crystal & space group & case & theory & remark & highest zone-center phonon frequency [cm⁻¹] & expt. \\
\hline
As3GaIn3Sb & Amm2 & biaxial ε∥ = +1.2%, (100) plane & r2SCAN & without LO-TO splitting & 223 & - \\
Ge4Ni2TiZr & P4mm & - & MACE-MPA-0 (machine-learned potential) & without LO-TO splitting & 260 & - \\
AlBCr2 & P6_3/mmc & - & PET-OMat-S (machine-learned potential) & without LO-TO splitting & 690 & - \\
Ca2Cd3Se4Te & Cm & +2.25% uniaxial strain along [100], other dimensions held & r2SCAN & without LO-TO splitting & 197 & - \\
V9Ti2Re & Cmmm & +3% biaxial strain in the (010) plane, other dimensions held & r2SCAN & without LO-TO splitting & 250 & - \\
AgPtW & P4/nmm & biaxial ε∥ = -2.4%, (001) plane & PET-OMat-S (machine-learned potential) & without LO-TO splitting & 209 & - \\
stannite copper manganese tin sulfide & I-42m & biaxial ε∥ = +1.5%, (110) plane & PBEsol & without LO-TO splitting & 322 & - \\
ZnHfN2 & R-3m & - & PET-MAD-S 1.6 (machine-learned potential) & without LO-TO splitting & 641 & - \\
lithium iodide (LiI) & P-3m1 & uniaxial strain ε = -1% along [1-100] & HSE06+D3 & without LO-TO splitting & 293 & LiI (Fm-3m): highest zone-centre phonon = 144 cm⁻¹ (film, far-infrared transmission) \\
MgPbSn2Te4 & P2/m & biaxial ε∥ = +1.5%, (001) plane & PET-MAD-S 1.6 (machine-learned potential) & without LO-TO splitting & 161 & - \\
Ga2PdPtTi2 & P-6m2 & pressurized to 12 GPa & r2SCAN & without LO-TO splitting & 332 & - \\
Pb2SeTe & P4/nmm & - & HISS & without LO-TO splitting & 127 & - \\
magnesium boron nitride (Mg3BN3) & P6_3/mmc & - & PBEsol & without LO-TO splitting & 1811 & - \\
CaSc2Rh3 & P4/mmm & - & r2SCAN & without LO-TO splitting & 301 & - \\
33R-silicon carbide & - & biaxial ε∥ = +1%, (11-20) plane & PBEsol & without LO-TO splitting & 922 & unstrained SiC (3-layer polytype, F-43m): highest zone-centre phonon = 795 cm⁻¹ (Raman) \\
Cd4SSe3 & Pm & +1.6% biaxial strain in the (001) plane, other dimensions held & PET-OMat-S (machine-learned potential) & without LO-TO splitting & 233 & - \\
AlGaLa2 & R3m & - & rVV10 & without LO-TO splitting & 253 & - \\
Au3Cu & Pm-3m & - & EAM (force field) & without LO-TO splitting & 170 & - \\
FeSSe & Pmn2_1 & - & r2SCAN & without LO-TO splitting & 406 & - \\
GeTi & Pnma & same cell size and shape as ZrGe & HSE06 & without LO-TO splitting & 225 & - \\
stannite Ag2CdS4Sn & - & - & PBEsol & without LO-TO splitting & 329 & - \\
Cr4NbTi & F-43m & - & HSE06 & without LO-TO splitting & 422 & - \\
SnGe4Si & Imm2 & at 4.5 GPa & r2SCAN & without LO-TO splitting & 399 & - \\
GaO2Pd & R-3m & - & HSE06 & without LO-TO splitting & 744 & - \\